HSE06 gives trigonal ordered Mg0.75Zn0.25O in P3m1 (+1.5% biaxial strain in the (0001) plane) a calculated smallest direct gap of 3.827 eV.

HSE06+D3(BJ) predicts that monoclinic BiSbSe2Te in P2_1/m (at 1 GPa) has a calculated smallest direct gap of 0.688 eV. As measured, BiSbSe2Te (alloy, R-3m) at ambient pressure has a band gap of 0.26 eV (5 K, onset of infrared transmittance).

HSE06 predicts that orthorhombic CsNa2Bi in Pmmn (-1.5% uniaxial strain along [010]) has a calculated smallest direct gap of 0.429 eV.

HISS+SOC gives monoclinic NaSnH in P2_1/m a calculated smallest direct gap of 0.494 eV and a hole mass (harmonic mean over directions) of 0.159 m_e.

QSGW gives alpha-silver gallate (+2% uniaxial strain along [11-20]) a calculated smallest direct gap of 4.312 eV. In the lab, unstrained AgGaO2 (Pna21) shows a band gap of 2.2 eV (powder).

HSE06+D3(BJ) predicts that Hf3S3SeTe2 in P31m (+2.25% shear strain between [11-20] and [0001]) has a calculated smallest direct gap of 1.566 eV, an energy relative to the unstrained cell of 0.603 meV/atom and a shear stress of 0.345 GPa.

HSE06 gives orthorhombic SrZn2O3 in Immm (-1.5% biaxial strain in the (001) plane) a calculated smallest direct gap of 3.694 eV.

r²SCAN0 gives orthorhombic Sr2MgBi2 in Cmc2_1 a calculated smallest direct gap of 1.884 eV.

TASK gives In3AlSb2As2 in C2 (at 1.5 GPa) a calculated smallest direct gap of 1.232 eV.

HSE06 predicts that orthorhombic PbPdPt2O6 in Cmmm (remark: doubtful) has a calculated smallest direct gap of 0.544 eV.

r2SCAN gives tetragonal ordered Cs0.5K0.25Rb0.25CaSb in I4mm (-1.5% uniaxial strain along [100], other dimensions held) a calculated smallest direct gap of 1.953 eV.

HSE06 predicts that trigonal Pb3Mg3Se5Te in P3m1 has a calculated smallest direct gap of 2.204 eV and a hole mass (harmonic mean over directions) of 1.320 m_e.

HISS predicts that B1 cadmium monoxide (+1.6% biaxial strain in the (001) plane) (remark: doubtful) has a calculated smallest direct gap of 3.267 eV. In the lab, unstrained CdO (Fm-3m) shows a smallest direct gap of 2.28 eV (100 K, thermoreflectance).

r²SCANh gives tetragonal CaCuTeF in P4/nmm (-1.5% biaxial strain in the (001) plane) a calculated smallest direct gap of 2.867 eV, an energy relative to the unstrained cell of 2.775 meV/atom and a mean in-plane stress, positive in tension of -1.611 GPa.

B1WC predicts that RbBr3 in P-1 has a calculated smallest direct gap of 2.653 eV.

optB86b-vdW predicts that monoclinic Na2YBiO4 in P2/m has a calculated smallest direct gap of 2.433 eV.